Crystal	Symmetry	Functional	Remark	Result	experiment
AgNiSe2	P63/mmc	r2SCAN meta-GGA	-	average nickel spin moment with its induced spin polarisation included 0.91 Bohr magnetons	-
tetragonal Nb3Rh2Pt	No. 123	r2SCAN meta-GGA	-	C11 404 GPa; C12 134 GPa; C13 172 GPa; C33 408 GPa; C44 120 GPa; C66 31.7 GPa	-
monoclinic Hf2CoRhSb2	No. 6	r2SCAN meta-GGA	-	splitting of the top two valence bands 0.01 eV	-
BaTi2O5	C2	r2SCAN shifted to the HSE06 gap	-	long-wavelength refractive index 2.15; high-frequency relative permittivity 4.64; n(589 nm) 2.22; static electronic birefringence 0.015; Δn at 589 nm 0.010; Abbe number (νd) 25	-
tetragonal Sr2PtCu3Sb4	No. 115	r2SCAN meta-GGA	-	reflection dip wavelength λ_dip 570 nm; reflectance R(λ_dip) 34 %	-
monoclinic C8H13I2NO	No. 4	r2SCAN+rVV10	-	C44 1.5 GPa; C55 9.0 GPa; C66 4.7 GPa; C15 3.9 GPa; C25 0.4 GPa; C35 0.8 GPa	-
monoclinic Na2Tl2IrO6	No. 12	r2SCAN meta-GGA	-	magnetic moment per atom 0.09 μB/atom	-
monoclinic Sc6As2SeS3	No. 12	HSE06 hybrid DFT	-	calculated E_gap 0.00 eV	-
orthorhombic LiBaMnO3	No. 63	HSE06 hybrid DFT	-	calculated Eg^dir 3.13 eV	-
monoclinic CoSi3P3	No. 4	r2SCAN meta-GGA	-	band gap Eg neglecting spin-orbit coupling (r2SCAN) 1.48 eV	band gap 1.46 eV (powder, diffuse reflectance)
tetragonal CaCr4C4	No. 87	r2SCAN meta-GGA	-	3d orbital population per Cr atom (occupied states) 5.1; occupied Cr 3d band centre relative to EF -2.79 eV; 2p orbital population per C atom (occupied states) 3.3; occupied C 2p band centre relative to EF -4.20 eV	-
orthorhombic YScFe10	No. 47	r2SCAN meta-GGA	-	saturation magnetization 1.61 T; spin polarization at the Fermi level -61 %	-
Rb2Mg3NbF12	R-3m	r2SCAN meta-GGA	-	E_form -3.50 eV/atom	-
Pd15AgBi4	P4/mmm	r2SCAN meta-GGA	-	calculated E_gap 0.00 eV	-
monoclinic Ca2YScTe4	No. 10	r2SCAN+rVV10	metallic, and in good metals electrons carry most of the heat	K/μ 1.65; longitudinal acoustic velocity 4.33 km s⁻¹; speed of sound (transverse waves) 2.51 km s⁻¹; mean sound speed 2.78 km s⁻¹; Debye temperature θD 269 K; κph,min 0.55 W/(m·K)	-
Ti2ZnIn	I4/mmm	r2SCAN meta-GGA	-	ε2^inter(0.5 eV) 22; ε2^inter(0.75 eV) 24; ε2^inter(1 eV) 28; ε2^inter(1.25 eV) 29; ε2^inter(1.5 eV) 24; ε2^inter(2 eV) 18	-
cubic Laves phase LaIr2	-	r2SCAN meta-GGA	-	ε2^inter(3 eV) 15; ε2^inter(5 eV) 11	-
monoclinic C12H12FeO6	No. 14	r2SCAN+rVV10	-	mean Bader basin volume V_Bader of Fe 9.0 Å3; mean Bader basin volume V_Bader of H 5.1 Å3; mean Bader basin volume V_Bader of C 10.2 Å3; mean Bader basin volume V_Bader of O 15.0 Å3	-
monoclinic Cs2RbTlBr6	No. 14	r2SCAN+rVV10	-	mean Bader charge on cesium atoms 0.86 e; mean Bader charge on rubidium atoms 0.83 e; mean Bader charge on thallium atoms 1.19 e; mean Bader charge on bromine atoms -0.62 e	-
Sr2Ru3O10	P-1	HSE06 hybrid DFT	-	calculated E_gap 1.50 eV	-
monoclinic Cr2BrCl3	No. 6	r2SCAN+U+rVV10	-	hole mass 9° off the bc-plane normal 2.0 m_0; hole effective mass at 9 degrees from the crystallographic c direction 6.2 m_0; m*h,b 6.4 m_0	-
monoclinic Ba2Ga2Ge2P	No. 12	r2SCAN meta-GGA	-	distance between the nearest gallium and phosphorus atoms 2.44 Å; smallest germanium–germanium separation d_min 2.57 Å; distance between the nearest barium and phosphorus atoms 3.23 Å	-
tetragonal LaCoRuSi2	No. 119	r2SCAN meta-GGA	-	interband ε2 averaged over 800–2500 nm 23	-
tetragonal VNi7As2	No. 139	r2SCAN meta-GGA	-	volume scaling exponent of the magnetic moment 2.23; bulk modulus −V(∂P/∂V) 185 GPa	-
La3TiN4	Pmn21	r2SCAN meta-GGA	-	PDOS(EF) of lanthanum 5d orbitals per eV per atom of La 0.30; PDOS(EF) of lanthanum 4f orbitals per eV per atom of La 0.068; PDOS(EF) of titanium 3d orbitals per eV per atom of Ti 0.16; PDOS(EF) of nitrogen 2p orbitals per eV per atom of N 0.040	-
monoclinic K2Tl2MnO6	No. 12	r2SCAN meta-GGA	-	3p orbital population per K atom (occupied states) 5.9; occupied K 3p band centre relative to the VBM -12.42 eV; 6s orbital population per Tl atom (occupied states) 0.8; occupied Tl 6s band centre relative to the VBM -5.17 eV; 6p orbital population per Tl atom (occupied states) 0.7; occupied Tl 6p band centre relative to the VBM -2.89 eV	-
rhombohedral Y4ScIn3	No. 166	r2SCAN meta-GGA	-	mean Bader charge on yttrium atoms 1.33 e; mean Bader charge on scandium atoms 0.66 e; mean Bader charge on indium atoms -1.99 e	-
tetragonal La2Pt4ZnSb3	No. 115	r2SCAN meta-GGA	-	ε2^inter(0.5 eV) 75; ε2^inter(0.75 eV) 31; ε2^inter(1 eV) 18; ε2^inter(1.25 eV) 16; ε2^inter(1.5 eV) 13; ε2^inter(2 eV) 15	-
astrakhanite-type Na2Cd(SO4)2·4H2O	-	r2SCAN+SOC	-	magnitude of the valence-band spin splitting 0.00 meV; linear-in-k valence-band spin-splitting parameter 0.00 eV Å; spin splitting ΔCB 0.00 meV; CB spin-splitting coefficient α 0.00 eV Å	-
orthorhombic Zr2ON2	No. 62	r2SCAN meta-GGA	-	electron density-of-states effective mass 0.86 m_0; effective density of states in the conduction band at 300 K 2e+19 cm^-3; ΔE to next CB 1.08 eV; effective mass of a hole (m*h) 0.65 m_0; valence-band density-of-states effective mass 0.99 m_0; valence band effective density of states Nv at 300 K 2.5e+19 cm^-3	-
tetragonal Y2Re3Si5	No. 128	r2SCAN meta-GGA	-	ρλ figure of merit along the worst transport axis 83.6 ×10⁻¹⁶ Ω m²	-
rhombohedral Ac2IrHg	No. 166	r2SCAN meta-GGA	-	ε2^inter(0.5 eV) 43; ε2^inter(0.75 eV) 52; ε2^inter(1 eV) 45; ε2^inter(1.25 eV) 32; ε2^inter(1.5 eV) 25; ε2^inter(2 eV) 16	-